DFT results

Compound	Space group	Case	Functional	Average volume per atom [Å³/atom]	expt.
pyrochlore Y2Ge2O7	Fd-3m	-	DFT (r2SCAN)	11.1	Y2Ge2O7 (P41212): volume = 13.02 Å³/atom (diffraction)
Ge2SiAs	R-3m	-	r²SCAN+D4	22.6	-
Cu3GaSe4	Pmn2_1, No. 31	-	DFT (r2SCAN)	21.0	-
Tl2InAlTe4	P4/nbm, No. 125	-	r²SCAN+rVV10	32.0	-
Ca2FeOsO6	P21/m	-	r²SCAN+U	11.4	-
Sc3ZnB4	Pmmm, No. 47	-	DFT (r2SCAN)	12.1	-
mercury(II) sulfate (HgSO4)	Cmcm, No. 63	-	hybrid DFT (HSE06)	14.4	HgSO4 (Pmn21): volume = 12.59 Å³/atom (diffraction)
ordered In0.5Al0.5P	P3m1, No. 156	-	LAK	23.6	-
Mg3InH2	P4mm	-	DFT (r2SCAN)	15.8	-
BiInTeSe	R3m	-	HSE06+D3	28.6	-
CaSbS2F	Pca2_1, No. 29	-	r²SCAN+rVV10	20.9	-
Sc7Ti4N12	C2/m, No. 12	-	DFT (r2SCAN)	11.0	-
Sr2Sn	Pnma, No. 62	-	optB88-vdW	37.4	volume = 37.95 Å³/atom (diffraction)
HP-vanadyl diphosphate	-	-	r²SCAN+U	11.4	(VO)2P2O7 (Pca21): volume = 11.83 Å³/atom (diffraction)
Cd4In2SiAs6	P2_12_12_1, No. 19	spin-paired calculation	r²SCAN+rVV10	25.4	-
Al2IrO6	P4_2/mnm, No. 136	-	DFT (r2SCAN)	9.5	-